Computed values

ZnLiNaS2 [Cm], fixed NaLiMnS2 cell
functional: B3PW91
calculated bandgap: 3.2 eV
experiment: unstrained ZnLiNaS2 (alloy, P-3m1): band gap = 3.41 eV (UV-Vis transmission)

Ni4Ru5Cu [P4/mmm]
functional: DFT-PBEsol
C33: 344.3 GPa
C44: 182.1 GPa
Poisson's ratio (Voigt–Reuss–Hill average): 0.311
longitudinal wave velocity of the polycrystalline aggregate: 6.270 km/s
transverse elastic wave velocity in the polycrystal: 3.285 km/s
θD from the mean sound velocity: 477.2 K

Zr2CdC [P63/mmc]
functional: DFT (LDA)
density of states N(E) averaged over approximately EF ± 0.2 eV: 0.718 states/eV per atom

Bi3Hg3Te5Se [Cm]
functional: PET-OMAD-S (machine-learned potential)
ΔEf: -0.2 eV per atom

MnLa2CdO6 [R3], R3-ordered, unlike-pair fraction 57%
functional: MACE-MPA-0 (machine-learned potential)
average volume per atom: 14 Å³ per atom

PuPt2Si2 [P4/nmm], +1.5% biaxial strain in the (001) plane, other dimensions held
functional: DFT-PBEsol
remark: not the ground state
net magnetic moment μ: 1.1 μB/atom

ferroelectric LiTaO3 [R3c]
functional: M11
calculated bandgap: 11.0 eV
experiment: band gap = 4.8 eV

SnGe4SSe4 [R3m]
functional: rev-vdW-DF2
ΔEf: -0.3 eV per atom

Cl [Cmce], pressure: 1.5 GPa
functional: rev-vdW-DF2
lowest zone-centre optic mode frequency (negative when imaginary): 53.53 cm^-1

BaCa3O4 [Cmmm], at 3 GPa
functional: SevenNet-0 (machine-learned potential)
average volume per atom: 16 Å³ per atom

CoIn8 [P-62m], +0.75% biaxial strain in the (0001) plane
functional: DFT-r2SCAN
density of states N(E) averaged over approximately EF ± 0.2 eV: 0.422 states/eV per atom
mean in-plane stress σ∥ (positive = tensile): 0.313 GPa

MgFe2MnN [P4/mmm]
functional: SOGGA
remark: without LO-TO splitting
ω_max(Γ): 598 cm^-1